- B1 InN: PET-MAD-S 1.6 (machine-learned potential) cell volume per atom 12.6 Å3/atom [experiment: InN (P63mc): volume = 15.39 Å³/atom (diffraction)]
- ZrTi2N3 in I4/mmm: PBE cell volume per atom 10.6 Å3/atom
- Bi1 La1 O6 Sc2 in No. 146: PBEsol cell volume per atom 13.3 Å3/atom
- Ba2 O6 Ti1 Zr1 in No. 123: PET-MAD-S 1.6 (machine-learned potential) cell volume per atom 13.8 Å3/atom
- Al6 Ta1 Ti1 in No. 123: PBE cell volume per atom 15.9 Å3/atom
- GaAl2Sb3 in I-4m2: PBE cell volume per atom 30.0 Å3/atom
- Nb1 P2 Ta1 in No. 123: PBE cell volume per atom 16.2 Å3/atom
- HFeS2 in Cmcm: PBEsol (remark: doubtful) cell volume per atom 13.4 Å3/atom
- Ge1 Pb5 Si2 in No. 8: r2SCAN cell volume per atom 33.2 Å3/atom
- C1 Hf4 N4 Zr1 in No. 44: MACE-MPA-0 (machine-learned potential) cell volume per atom 11.9 Å3/atom
- B1 N1 in No. 194: non-SCC DFTB (tight binding) cell volume per atom 7.5 Å3/atom [experiment: B1 N1 (F-43m): volume = 5.91 Å³/atom (diffraction)]
- CaSn in Cmcm, -2% uniaxial strain along [001]: PBE cell volume per atom 30.4 Å3/atom
- beta-Nb2N in P-31m: MACE-MPA-0 (machine-learned potential) cell volume per atom 13.8 Å3/atom
- Ni1 Pd1 in No. 187: revPBE cell volume per atom 13.7 Å3/atom
- zincblende GaP in No. 216: r2SCAN cell volume per atom 20.3 Å3/atom [experiment: volume = 20.24 Å³/atom (diffraction)]
- Cu1 In1 O2 in No. 99, 6 GPa: SevenNet-0 (machine-learned potential) (remark: doubtful) cell volume per atom 11.2 Å3/atom [experiment: Cu1 In1 O2 (R-3m) at ambient pressure: volume = 13.60 Å³/atom (diffraction)]